We ran PBEsol on MnGa4 [Im-3m] (+1% biaxial strain in the (110) plane) (remark: not the ground state) and found that its volumetric mass density is 6.528 g/cm³, its mean nearest-neighbour distance is 2.396 Å, its minimum first-shell coordination distance d_min of Mn is 2.386 Å, its d_max from Mn to its first coordination shell is 2.410 Å and its relative change in the (110) interplanar spacing is -0.559 %.
We ran PBEsol on BiP [C2/m] (P = 0.5 GPa) and found that its DOS near EF (about ±0.2 eV) is 0.315 states/eV per atom and its mean Fermi velocity ⟨vF⟩ is 8.256 10⁵ m/s.
We ran r2SCAN on Ga7P6Sb [R3m] (remark: doubtful: the gap is so narrow that the bands may be inverted) and found that its conduction-band effective mass is 0.20 m_e.
When Ca3PbSe4 [I4/mmm] is calculated with PET-OMat-S (machine-learned potential), the K0 is 49 GPa.
We ran r2SCAN on ordered Pd5Se0.5S3.5 [P1] (under uniaxial strain of +1% in the [010] direction) and found that its cell length a is 4.437 Å, its cell length b is 6.558 Å, its c-axis lattice parameter is 10.83 Å, its volumetric mass density is 7.376 g/cm³, its mean nearest-neighbour distance is 2.350 Å and its minimum first-shell coordination distance d_min of Pd is 2.321 Å.
We ran PBEsol on RuRhCo [P3m1] and found that its DOS near EF (about ±0.2 eV) is 1.051 states/eV per atom, its spin polarization around the Fermi energy is -6.89 % and its highest spin magnetic moment among all atomic sites is 1.753 μ_B.
We ran LDA on Ba3ZrTi2O9 [Pmm2] (remark: doubtful) and found that its hole conductivity effective mass (directional harmonic mean) is 1.253 m_e.
Experimentally, VMnFeAl (F-43m) has a saturation moment per atom of 0.21 μB (quaternary Heusler with Fe/Mn disorder, 3 K, isothermal magnetization). When VMnFeAl [F-43m] is calculated with MS-PBEl (remark: doubtful), the magnetic moment per atom is 0.2 Bohr magnetons per atom.
When Ni2Au3CuSn6 [P-31m] (ε_biax = +1% in the (0001) plane) is calculated with PBEsol, the V/N is 20 Å^3/atom.
We ran rSCAN on RbKNaBi [P63mc] and found that its E_form is -0.5 eV per atom.
We ran HSE06 on a freestanding sheet of ordered BiOCl0.5Br0.5 (strained -1% along both in-plane axes) (remark: doubtful) and found that its EA is 4.4 eV.
When ScNi3Ga2 [P63/mmc] (uniaxially strained by -3% along [0001], zero transverse strain) is calculated with HSE06, the calculated bandgap energy is 0.0 eV.
Experiment gives LaCu5 (Haucke compound, P6/mmm) a Debye temperature of 258.9 K (polycrystal, calorimetric, low-temperature calorimetry). When LaCu5 [F-43m] is calculated with PET-OMAD-S (machine-learned potential), the polycrystalline longitudinal sound velocity is 4.169 km s⁻¹, the polycrystalline transverse sound velocity is 1.954 km s⁻¹ and the Debye temperature from elastic constants is 266.4 K.
When Fe3Pt2Ni5 [P4/mmm] is calculated with PBEsol, the V/N is 12 Å^3/atom.
When RbGeO [I4/mmm] (at 3 GPa) is calculated with HSE06, the calculated bandgap energy is 0.0 eV.
When h-ZrRuP [P-62m] (ε_biax = +0.5% in the (11-20) plane) is calculated with r2SCAN, the V/N is 15 Å^3/atom.
We ran PBEsol on MgPt2 [Pnma] and found that its E_form is -0.6 eV per atom.
When LaFCl2 [R3m] (P = 4 GPa) is calculated with HSE06+D3, the V/N is 21 Å^3/atom.
We ran TASK on CoCuAl2 [I4/mmm] and found that its power reflection coefficient at 589 nm is 41.54 %, its refractive index at 589 nm is 2.535, its k at 589 nm is 2.202, its refractive index at 193 nm is 1.653 and its k at 193 nm is 2.311.
We ran PET-OMat-S (machine-learned potential) on NiCu2 [C2/m] (at 16 GPa) and found that its V/N is 11 Å^3/atom.
When In4N2AsSb [P-4m2] (+1.5% uniaxial strain along [100]) is calculated with GAM, the DOS near EF (about ±0.2 eV) is 0.246 states/eV per atom.
Experiment gives NaO (P-62m) a volume of 12.48 Å³/atom (diffraction). When NaO [Cmce] is calculated with r2SCAN, the V/N is 13 Å^3/atom.
When Ag7Mg [Fmmm] is calculated with PBEsol, the DOS near EF (about ±0.2 eV) is 0.276 states/eV per atom, the arithmetic mean of the Voigt and Reuss shear moduli is 33.33 GPa, the Hill-averaged Young's modulus is 90.65 GPa, the VRH Poisson's ratio is 0.360, the polycrystalline longitudinal sound velocity is 3.975 km s⁻¹ and the polycrystalline transverse sound velocity is 1.860 km s⁻¹.
When NbMn2Te6 [C2/m] is calculated with rVV10, the V/N is 27 Å^3/atom.